Calculated properties

Q: What does r2SCAN give for Pd7Al (I4/mmm) ((001)-plane biaxial strain: +1.6%)?
A: The theoretical band gap is 0.00 eV.

Q: What does HSE06+D3 give for ordered Ga0.625Al0.375Se0.875S0.125 (P3m1) (under 0.5 GPa)?
A: The theoretical band gap is 1.77 eV.

Task: estimate the HSE06 result for L12 Fe3Pt (Pm-3m) ((111)-plane biaxial strain: +1%).
Answer: theoretical band gap 0.00 eV

Task: estimate the HSE06+D3(BJ) result for WNbS4 (P-6m2).
Answer: theoretical band gap 0.00 eV

Q: What does HSE06 give for WC-type zirconium monotelluride (+3% [1-100] uniaxial strain, lateral dimensions fixed)?
A: The theoretical band gap is 0.00 eV.

Q: What does HSE06+D3 give for C18H12P4 (P-1) (under 2 GPa)?
A: The theoretical band gap is 0.93 eV.

In the lab, SnS (Pnma) shows a band gap of 1.01 eV (powder, diffuse reflectance spectroscopy).
Q: What does HSE06 give for SnS (P-6m2)?
A: The theoretical band gap is 0.00 eV.

Q: What does PBEsol+DMFT give for VRuCoNi (Pmmm) (on the lattice of VRuCoPt)?
A: The theoretical band gap is 0.00 eV.

When SnSe (Pnma) is measured, the band gap is 0.88 eV (polycrystal, 95% dense, UV-Vis-NIR reflectance).
Q: What does r2SCAN give for β-SnSe (Cmcm)?
A: The theoretical band gap is 0.30 eV.

Task: estimate the r²SCAN+rVV10 result for C6H4S4 (P-1) (at 1.5 GPa).
Answer: theoretical band gap 1.65 eV

Task: estimate the r²SCAN+SOC result for Li3PuO4 (I4/mmm) (remark: doubtful).
Answer: theoretical band gap 0.00 eV

When unstrained Bi2Te2S (R-3m) is measured, the band gap is 0.22 eV (polycrystal, from the Seebeck coefficient against temperature).
Task: estimate the M06-SX result for tetradymite (Bi2Te2S) (R-3m) (shear strain of +4.5% between the [1-100] and [0001] directions).
Answer: theoretical band gap 0.81 eV